We ran r2SCANh on CdBeO2 (cadmium beryllium oxide) in I-42d and found that its formation energy is -2.01 eV per atom.
We ran r2SCAN+rVV10 on GeMg4Si in R-3m and found that its formation energy is -0.28 eV per atom.
We ran HSE06 on double perovskite Ba2YSbO6 in Fm-3m and found that its computed band gap is 5.73 eV.
When TbVO4 in I41/amd is calculated with r²SCAN, the density is 5.64 g/cm³ and the energy above competing phases is -209 meV/atom.
When HfWN2 in Pnma is calculated with r²SCAN, the bulk modulus is 320 GPa.
When SrSm2FeSe5 (strontium samarium iron selenide) in I4/mcm is calculated with r²SCAN (remark: 4f moments left out; the magnetic order is undecided), the largest atomic moment is 3.27 μB, the magnetisation is 0.21 T, the size of the spin polarisation at Fermi level is 100 % and the lead of parallel spins over the best other order is -4 meV per magnetic atom.
When a CGa3GeN3(011) slab in Pm is calculated with r²SCAN (remark: may be polar), the surface energy is 2.04 J/m².
When Sr3CaRu2O9 in P21/c is calculated with r²SCAN, the net magnetic moment is 0.00 μB per atom.
We ran r2SCAN+rVV10 on CaO5Si2 in P-1 and found that its formation energy is -3.18 eV per atom. Experiment gives CaO5Si2 (P-1) a formation enthalpy of -2483 kJ/mol, or -3.217 eV per atom (by high-temperature oxide melt calorimetry).
We ran the study of adsorption in the RPA (on RPBE's orbitals and structures) on the (001) face of Pt6B (platinum boride) in C2/c and found that its energy of CO on one atom less that at its best other site, in the RPA is -0.12 eV and its energy of H on one atom less that at its best other site, in the RPA is 0.00 eV.
We ran r²SCAN on Zr5VSb2 (zirconium vanadium antimonide) in I4/mcm and found that its net magnetic moment is 0.00 μB per atom.
We ran r²SCAN on cadmium telluride (CdTe) and found that its density is 5.66 g/cm³, its energy above competing phases is -336 meV/atom and its cohesive energy is 2.24 eV/atom. Measurements on it find a density of 5.87 g/cm³ (cubic, 300 K) and a cohesive energy of 2.08 eV per atom (β, 298 K).
When the (310) face of Pr3CdN (praseodymium cadmium nitride) in Pm-3m is calculated with r²SCAN, the surface energy is 1.05 J/m².
When H in an interstitial position (H_i) in intermetallic MgAg5Hg2 in Pbam is calculated with BEEF-vdW, the change of the cell's net moment with one H atom added is 0.00 μB.
We ran r2SCAN, against HSE06's band edges on an Ir atom occupying a Ge lattice site (IrGe) in AsBeGeP in Cc and found that its defect's donor level, below the conduction-band bottom is 0.80 eV, its defect's acceptor level, above the valence-band top is 1.06 eV and its defect's deepest level, from the nearer band edge is 0.58 eV.
When the (10-14) face of ZrTiC2 (zirconium titanium carbide) in R-3m is calculated with r²SCAN, the work function is 4.28 eV.